Computed values

GGA-PBE predicts that Ta3S4 (C2/m) has a density of electronic states g(E) within roughly 0.2 eV on either side of the Fermi level of 0.422 states/eV per atom.

GGA-PBE gives GaAlN2 (P4/mmm) (-3% uniaxial strain along [001]) an average Poisson strain of 1.039 %.

GGA-PBEsol gives Heusler YbAu2In ((111) plane strained biaxially by +1.5%, remaining dimensions unchanged) a density of electronic states g(E) within roughly 0.2 eV on either side of the Fermi level of 0.375 states/eV per atom, a ⟨v_F⟩ of 9.890 10⁵ m/s, an elastic strain energy of 5.271 meV atom⁻¹ and an avg. in-plane stress (+ = tension) of 2.732 GPa.

GGA-PBE predicts that w-boron arsenide has a volume per atom of 14.0 Å3/atom. When BAs (F-43m) is measured, the volume is 13.63 Å³/atom (diffraction).

GGA-PBEsol gives Cs2AgTaS4 (Fddd) a harmonic average of the effective mass of holes over crystal directions of 1.663 mₑ.

PET-MAD-S 1.6 (machine-learned potential) predicts that InAlAsSb (P3m1) has an isotropic shear modulus μ (Hill approximation) of 25.31 GPa, a Young's modulus (Voigt–Reuss–Hill average) of 65.58 GPa, an elastic modulus C11 of 91.59 GPa, an elastic modulus C12 of 39.98 GPa, an elastic modulus C13 of 26.70 GPa and an elastic modulus C33 of 111.2 GPa.

GGA-PBEsol gives ScIn3O6 (R3) (+3% (0001) biaxial strain) a volume per atom of 12.9 Å3/atom.

DFT-LDA predicts that YScGa2N4 (P2/m) (lattice fixed to that of YScAl2N4) has a bulk elastic modulus of 263 GPa.

PET-OMat-S (machine-learned potential) gives RhNi2Cu2 (I4/mmm) a bulk elastic modulus of 181 GPa.

PET-OMAD-S (machine-learned potential) gives ordered Ga0.25Al0.75N (P-43m) (+1% (001) biaxial strain) an elastic strain energy of 1.805 meV atom⁻¹ and an avg. in-plane stress (+ = tension) of 2.624 GPa.

HSEsol gives potassium chloride (Fm-3m) (lattice fixed to that of RbCl) a calculated min. direct gap of 5.803 eV. Experiment gives unstrained KCl (rocksalt, Fm-3m) a band gap of 8.4 eV.

GGA-PBE predicts that ordered AlP0.5As0.5 (P3m1) has a calculated E_g of 1.71 eV.

GGA-PBE gives wurtzite AlN (P63mc) (+1.5% uniaxial strain along [11-20]) a volume per atom of 10.8 Å3/atom. Measurements on unstrained AlN (P63mc) find a volume of 10.43 Å³/atom (diffraction).

SevenNet-l3i5+D3(BJ) (machine-learned potential) gives MgSc2HfO6 (Imm2) a lowest optical phonon frequency at Γ (imaginary shown as negative) of -145.7 cm⁻¹.

GGA-PBEsol gives Ru4RhCoAl6 (P4mm) ((001) plane strained biaxially by +2.25%, remaining dimensions unchanged) a calculated E_g of 0.00 eV.

GGA-PBEsol gives B2 ScRu (under 12 GPa) a density of electronic states g(E) within roughly 0.2 eV on either side of the Fermi level of 0.801 states/eV per atom, a ⟨v_F⟩ of 5.753 10⁵ m/s and a melting temperature T_m of 2471 K. Experimentally, ScRu (Pm-3m) at ambient pressure has a melting point of 2033 K (thermal analysis and Pirani-Alterthum method).